Simulation summary

At the PBE+U level, MnO8Ta2Zn2 [C2/c, #15] shows a lattice constant a of 19.66 Å, a lattice parameter b of 5.975 Å, a lattice parameter c of 5.317 Å and a conventional-cell β of 90.10 °. Measurements on it find a = 19.286, b = 5.922, c = 5.228 Å (single crystal, single-crystal X-ray diffraction, on the paper's own axes).

At the PBE level, C5GeSi6 [Cm, #8] (biaxially strained by -1.2% in the (001) plane) shows a distance from Ge to its farthest first-shell neighbor of 2.263 Å and an out-of-plane strain ε_⊥ for the (001) orientation of 0.576 %.

At the PBE level, MoNiSi [F-43m, #216] shows a mass per unit volume of 6.904 g/cm³, a mean nearest-neighbour distance of 2.426 Å, a lattice constant a of 5.602 Å and a mean Ni-site bond distance (CN = 8) of 2.426 Å.

According to PBE, CIn2KP [P4mm, #99] (biaxially strained by -1.5% in the (110) plane) has a cell volume per atom of 25.6 Å³ per atom.

At the rev-vdW-DF2 level, C2Ge2PbSi3 [P3m1, #156] shows a lattice constant a of 3.117 Å, a lattice parameter c of 31.44 Å, a mass per unit volume of 5.785 g/cm³ and a mean nearest-neighbour distance of 2.242 Å.

According to LDA, Au2CdLiRh4 [Pmmm, #47] has a mass per unit volume of 13.14 g/cm³, a mean nearest-neighbour distance of 2.655 Å, a lattice constant a of 2.726 Å, a lattice parameter b of 5.393 Å, a lattice parameter c of 7.952 Å and a mean Rh-site bond distance (CN = 12) of 2.745 Å.

At the PBE level, a 2D slab of GeSb2SeTe3 (+2% uniaxial strain along the shortest lattice vector, other dimensions fixed) (remark: doubtful) shows a direction-averaged hole mass m_h (harmonic mean) of 0.607 m_0.

According to AM05, B2 CuPd (biaxially strained by +1% in the (001) plane) has a cell volume per atom of 12.9 Å³ per atom. In the lab, unstrained CuPd (Pm-3m) shows a volume of 13.34 Å³/atom (diffraction).

At the PET-MAD-S 1.6+D3(BJ) (machine-learned potential) level, CuAu-I ordered InGaAs2 [P-4m2] shows a cell volume per atom of 25.2 Å³ per atom.

According to PBE, SiO2 [I41/amd] has a cell volume per atom of 8.8 Å³ per atom. In the lab, SiO2 (P3221) shows a volume of 12.58 Å³/atom (298 K, diffraction).

According to PBEsol, Ag2GeMgTe4 [I-4, #82] has a lattice constant a of 6.302 Å, a lattice parameter c of 12.45 Å, a mass per unit volume of 5.529 g/cm³, a mean nearest-neighbour distance of 2.670 Å, a minimum first-shell coordination distance d_min of Ge of 2.621 Å and a distance from Ge to its farthest first-shell neighbor of 2.621 Å.

At the optB88-vdW level, wurtzite magnesium telluride (biaxially strained by +1.5% in the (0001) plane) shows a CBM effective mass of 0.17 m_0.

At the PBEsol level, Cd3ZnSe4 [P3m1] (-0.75% biaxial strain in the (0001) plane) shows a cell volume per atom of 26.5 Å³ per atom.

At the LDA level, MoSeTe [R3m, #160] shows a calculated direct gap E_g,dir of 1.412 eV.

At the PBEsol level, B2NSb [R3m] shows a cell volume per atom of 11.8 Å³ per atom.

According to GFN1-xTB (tight binding), 2H-WSe2 [P63/mmc] (-2.4% biaxial strain in the (0001) plane) has a cell volume per atom of 18.1 Å³ per atom. Measurements on unstrained WSe2 (P63/mmc) find a volume of 20.26 Å³/atom (diffraction).